Calculated properties

Crystal, Symmetry, System, Theory, Remark, Result, experimental value
hcp gallium, P63/mmc, -, PBEsol, -, lowest optical phonon at the zone centre (negative if imaginary) 15.05 cm⁻¹, -
ScHfV2P2, I4mm, -, OFR2, -, formation energy -1.1 eV/atom, -
FeCoNi4, Pmm2, -, MACE-MPA-0 (machine-learned potential), -, volume 11 Å³/atom, -
lithium metathioborate (LiBS2), I-42d, -, RS-DDH, -, calculated smallest direct gap 3.749 eV, -
TiTaInC, P-6m2, -, PET-OMAD-S (machine-learned potential), -, volume 15 Å³/atom, -
LaYV2O8, I-4m2, -, r2SCAN+D3(BJ), -, static dielectric constant 12, -
CdZnSeTe, I212121, at 8 GPa, r2SCAN+SOC, -, calculated band gap 1.2 eV, -
WCu4Al3, I4/mmm, -, r2SCAN, -, volume 13 Å³/atom, -
Sb3GaSe2S2Te2, Cm, -, HSE06+D3(BJ), -, calculated smallest direct gap 1.114 eV, -
Ba2HfZrO6, P4/mmm, -1.6% biaxial strain in the (001) plane, PBEsol, -, "energy relative to the unstrained cell 9.480 meV/atom; mean in-plane stress, positive in tension -6.550 GPa", -
Fe2Co3Ni, P4mm, -, r2SCAN, without LO-TO splitting, highest zone-center phonon frequency 302 cm-1, -
CeAu2In, Fm-3m, -, PET-OMat-S (machine-learned potential), -, volume 23 Å³/atom, volume = 22.28 Å³/atom (diffraction)
AgCu, Pm-3m, -, HISS, -, calculated band gap 0.0 eV, -
Ca6AgAuIn4, I4/mmm, -, r2SCAN+D3(BJ)-ATM, -, density of states within about 0.4 eV of the Fermi level 0.488 states/eV per atom; energy of mixing from Ca3AgIn2 and Ca3AuIn2 in the P4/mmm structure 0.554 meV/atom, -
Sr8RuIr3, Pm-3m, +2% uniaxial strain along [111], r2SCAN, -, calculated band gap 0.0 eV, -
TlCdPCl6, P312, -, PBEsol, without LO-TO splitting, highest zone-center phonon frequency 295 cm-1, -
CdZn4Se4Te, R3m, at 1 GPa, HSE06, -, calculated smallest direct gap 0.695 eV, -
SbNbO4, I41/a, -, PBEsol, -, calculated smallest direct gap 2.113 eV, SbNbO4 (Pna21): band gap = 3.12 eV (powder)
TiAlCu2, P4/nmm, -, LDA, -, volume 13 Å³/atom, TiAlCu2 (Fm-3m): volume = 13.66 Å³/atom (diffraction)
magnesium tantalate (MgTa2O6), P42/mnm, "+3% biaxial strain in the (001) plane, other dimensions held", r2SCAN, without LO-TO splitting, highest zone-center phonon frequency 838 cm-1, -
Ca2Au, Cmce, +0.5% uniaxial strain along [100], HISS, -, calculated band gap 0.0 eV, -
VWSb4, Cm, -, PBEsol, without LO-TO splitting, highest zone-center phonon frequency 273 cm-1, -
WV2, Fd-3m, -, LDA, -, density of states within about 0.2 eV of the Fermi level 0.536 states/eV per atom, -
Zn2SnS4, I-4, on the lattice of Zn2SnSe4, r2SCAN, -, lowest optical phonon at the zone centre (negative if imaginary) 91.99 cm⁻¹; mean electronic relative permittivity 5.410; long-wavelength refractive index (mean over directions) 2.326, -
dititanium oxide (Ti2O), Pnnm, -, HSE12s, -, volume 12 Å³/atom, -
ScNaTe2, R3m, -, mBEEF, doubtful, hole mass (harmonic mean over directions) 0.368 m_e, -
MgCdZn2Se2S2, C2, -1.5% biaxial strain in the (001) plane, MACE-MPA-0 (machine-learned potential), without LO-TO splitting, highest zone-center phonon frequency 328 cm-1, -
Cs4Mg2Cd2As3P, Fmm2, -, PBEsol, -, hole mass (harmonic mean over directions) 0.509 m_e; energy of mixing from Cs2MgCdP2 and Cs2MgCdAs2 in the P-4m2 structure 1.600 meV/atom, -
PdAu2Sn4, R-3m, +1% uniaxial strain along [0001], PET-MAD-S 1.6 (machine-learned potential), -, volume 23 Å³/atom, -
PtAg2Cu3, P-6m2, -, PBEsol, -, elastic constant C33 255.4 GPa; elastic constant C44 40.97 GPa; Poisson's ratio (Hill average) 0.348; longitudinal speed of sound in a polycrystal 4.434 km/s; transverse speed of sound in a polycrystal 2.141 km/s; elastic Debye temperature 297.9 K, -
LiNbO3-type lithium tantalate, -, at 5 GPa, r2SCAN, -, calculated band gap 4.5 eV, LiTaO3 (R3c) at ambient pressure: band gap = 4.7 eV
Ca2AuCuP2, P-6m2, -, PBEsol, -, lowest optical phonon at the zone centre (negative if imaginary) 67.82 cm⁻¹, -